Calculated properties

SrNiCuGa (R3m) | DFT (r2SCAN) | lattice constant a: 4.194 Å | length of lattice vector c: 15.75 Å
Zr2SSeTe2 (Pm), two-dimensional structure, number of layers: 2 | HSE06+D3(BJ) (remark: doubtful) | electron affinity: 4.76 eV
Ti2Ni12AlGa (I4/mmm) | r²SCAN+rVV10 | N(E) within ~0.4 eV of E_F: 0.731 states/eV per atom | alloy formation enthalpy from the P4/mmm parent compounds TiNi6Ga and TiNi6Al: 0.842 meV/atom
orthorhombic InS, In-site Nb (Nb_In), substituted fraction x = 1/16 | vdW-DF-cx (remark: doubtful: the moment doesn't fit the electron count, so bands are partly filled on this k-mesh) | total magnetization of the cell: 1.106 Bohr magnetons | maximum local spin moment: 0.646 Bohr magnetons
Te (Pm-3m), (311) facet, 10.5 Å thin film | hybrid DFT (HSE06) | calculated bandgap: 0.00 eV; vs expt.: bulk Te (P3121): band gap 0.33 eV
BaSeAs2O8 (C2/m) | SevenNet-0 (machine-learned potential) | atomic volume: 15.7 Å3/atom
beta-Sn (I41/amd) | hybrid DFT (HSE06) | calculated bandgap: 0.00 eV; vs expt.: band gap 0 eV (a metal, no gap)
Au3Cu2Zn3 (P-62m), (10-10) facet, 6.0 Å thin film | r²SCAN+SOC | WF: 4.54 eV
PbSnS2 (P-3m1) | r²SCAN+rVV10+SOC (remark: doubtful: it includes the strain energy of another functional's geometry) | E_f: -0.55 eV atom⁻¹
CaCoMnGe2 (I-4m2) | optPBE-vdW | N(E) within ~0.4 eV of E_F: 0.637 states/eV per atom | spin polarisation near the Fermi level: -10.90 % | maximum local spin moment: 2.708 Bohr magnetons
WRuGe2 (Fm-3m) | HSEsol+SOC | N(E) within ~0.2 eV of E_F: 1.019 states/eV per atom | avg. Fermi velocity v_F: 3.628 10⁵ m/s
PrGeSi (Imma) | DFT (r2SCAN) (remark: doubtful: it relaxed to a cell whose proportions differ from the given one's by over 8%) | magnetization M: 0.81 μ_B/atom
LiSrZnF6 (P312), (11-20) facet, 10.3 Å thin film | hybrid DFT (HSE06) | N(E) within ~0.2 eV of E_F: 0.590 states/eV per atom
HfZrZn2 (P4/mmm), neutral C interstitial, 32-atom cell | DFT (r2SCAN) | largest displacement of a host atom: 0.282 Å
CaMg4Rh (Pmma) | DFT (PBEsol) | N(E) within ~0.4 eV of E_F: 0.537 states/eV per atom
SrCuBi (R3m) | DFT (PBEsol) | N(E) within ~0.4 eV of E_F: 0.215 states/eV per atom
Sr2Zn4GeSi3 (P-4m2), Si-site Al (Al_Si) (4-fold site), substituted fraction x = 1/12 | hybrid DFT (HSE06) (remark: doubtful) | N(E) within ~0.4 eV of E_F: 0.154 states/eV per atom
CaCo2Si2 (I4/mmm) | DFT (PBEsol) | N(E) within ~0.2 eV of E_F: 0.421 states/eV per atom
Al4TeSe2S (P3m1), Bi substituting for S, 1 in 4 | rev-vdW-DF2 | substitution energy E_sub: 2.87 eV
NaBaNb2O6 (P4/mmm) | DFT (r2SCAN) | calculated bandgap: 0.00 eV
Tl16AlGa (C2/m) | DFT (r2SCAN) | E_f: 0.08 eV atom⁻¹
NiV2Se4 (C2/m), (010) surface, 8.3 Å film | SG4 (remark: doubtful: it includes the strain energy of another functional's geometry) | E_surf: 0.77 J/m^2
Ba3Al2GeSi, (100) surface slab, approximately 11 Å thick, indexed in the unit cell of the ordered structure | DFT (PBEsol) | N(E) within ~0.2 eV of E_F: 0.960 states/eV per atom
Mg2MoPd9 (P4/mmm), Mg-site In (In_Mg), substituted fraction x = 1/8 | optPBE-vdW (remark: doubtful: it includes the strain energy of another functional's geometry) | substitution energy E_sub: 0.30 eV
AlGa5P2As4 (C2/m) | SevenNet-l3i5 (machine-learned potential) | atomic volume: 18.6 Å3/atom
Hf5AlPb2, (101) surface slab, thickness of about 7 Å, with substitution of the outermost Pb by Ge | DFT (PBEsol) | N(E) within ~0.2 eV of E_F: 1.011 states/eV per atom
HfZr2C3 (P-3m1), (10-10) facet, 5.7 Å thin film | hybrid DFT (HSE06) | WF: 3.76 eV
Sc2ZrO (Cmmm), (100) surface, 7.2 Å film | MVS | calculated bandgap: 0.00 eV
Y3AgAl3Ge2 (P-62m), (10-10) facet, 18.1 Å thin film | PET-OMat-S (machine-learned potential) | E_surf: 1.01 J/m^2
ErPdAsP (P4/nmm), (100) facet, 3.9 Å thin film | MACE-MPA-0 (machine-learned potential) | E_surf: 1.00 J/m^2
NaFeP (P4/nmm) | hybrid DFT (HSE06) (remark: doubtful: it includes the strain energy of another functional's geometry) | E_f: -0.05 eV atom⁻¹
Pd12In3Sn (P4/mmm), Cd substituting for In (site 1 of 2), 1 in 6 | r²SCAN+D3(BJ)-ATM | N(E) within ~0.4 eV of E_F: 0.688 states/eV per atom